DFT-PBEsol run on In2Al3As4Sb (R3m), +1.6% uniaxial strain along [11-20] finished: E_strained − E_unstrained = 1.688 meV per atom, uniaxial stress (+ tensile, − compressive) = 1.291 GPa
PET-OMat-S+D3(BJ) (machine-learned potential) run on gamma-trisilicon tetranitride (No. 227) finished: energy per atom referenced to the P31c structure = 86.25 meV per atom
revPBE run on SbAlP₂ (No. 115) finished: theoretical band gap = 0.0 eV
RPBE run on Al2NP (P3m1), +2.4% biaxial strain in the (0001) plane finished: E_strained − E_unstrained = 11.43 meV per atom, mean in-plane normal stress in the tension-positive convention = 4.786 GPa
DFT-PBE run on WCo2 (P-3m1), on the lattice of WMo2 finished: density of states within about 0.2 eV of the Fermi energy = 1.559 states/eV per atom, spin polarization near the Fermi level = -60.56 %, maximum local spin moment = 1.534 Bohr magnetons
DFT-r2SCAN run on SnGeSi10 (Cm), -2% biaxial strain in the (100) plane finished: lattice parameter a = 6.831 Å, lattice parameter b = 11.53 Å, lattice parameter c = 6.658 Å, mass per unit volume = 3.162 g/cm³, avg. NN distance r_NN = 2.342 Å, shortest bond length from Sn to its first coordination sphere = 2.516 Å
MS2 run on galena (lead monosulfide) finished: volume per atom = 26 Å^3/atom [observed: volume = 26.06 Å³/atom (250 K, diffraction)]
PBE+U run on Ca₅EuAg₃Si₅ (No. 8) finished: formation energy = -0.5 eV atom⁻¹
PW91 run on Na2CdSe2O6 (R-3m) finished: electron effective mass = 0.61 mₑ
PBE+D3(BJ) run on tin(II) oxide (SnO) (No. 31), uniaxially strained by +1% along [001] finished: min. optical phonon freq. at Γ (imag. as negative) = 95.85 cm⁻¹
PBE+U run on MgNi₂Ge₂O₈ (No. 165) finished: maximum local spin moment = 2.100 Bohr magnetons
PBEsol+D3(BJ)-ATM run on ordered In₀.₅Ga₀.₅Se (No. 187) finished: theoretical minimum direct band gap = 0.510 eV